First-principles data

Within PET-MAD-S 1.6 (machine-learned potential), tetragonal Mg2AgAlS4 (magnesium silver aluminum sulfide) (I-4) is found to have a mean atomic volume of 22.0 Å3/atom.
In experiments on unstrained BaGe4O9 (P3), the volume is 13.17 Å³/atom (diffraction). BaGe4O9 (P321) (-0.8% biaxial strain in the (11-20) plane) was studied in DFT-r2SCAN, where its mean atomic volume equals 13.2 Å3/atom.
tetragonal Ba2IrRhTa2F2 (P-4m2) was studied in DFT-PBEsol, where its mean atomic volume equals 24.6 Å3/atom.
monoclinic Cd4SnSiO8 (P2/m) (at 4.5 GPa) was studied in DFT-PBEsol, where its mean atomic volume equals 11.5 Å3/atom.
In experiments on CClN (Pmmn), the volume is 21.63 Å³/atom (diffraction). Within rVV10, tetragonal CClN (I4mm) is found to have a mean atomic volume of 22.5 Å3/atom.
Within DFT-r2SCAN, Ruddlesden-Popper Ba4Zr3S10 (I4/mmm) (+1.5% uniaxial strain along [110]) is found to have a mean atomic volume of 26.7 Å3/atom.
Within DFT-PBEsol, orthorhombic Pb2Mg6Se4Te3S (Fmm2) is found to have a mean atomic volume of 30.9 Å3/atom.
Experimentally, GaAs (F-43m) has a volume of 22.59 Å³/atom (diffraction). Within HISS, SC16 gallium arsenide is found to have a mean atomic volume of 20.7 Å3/atom.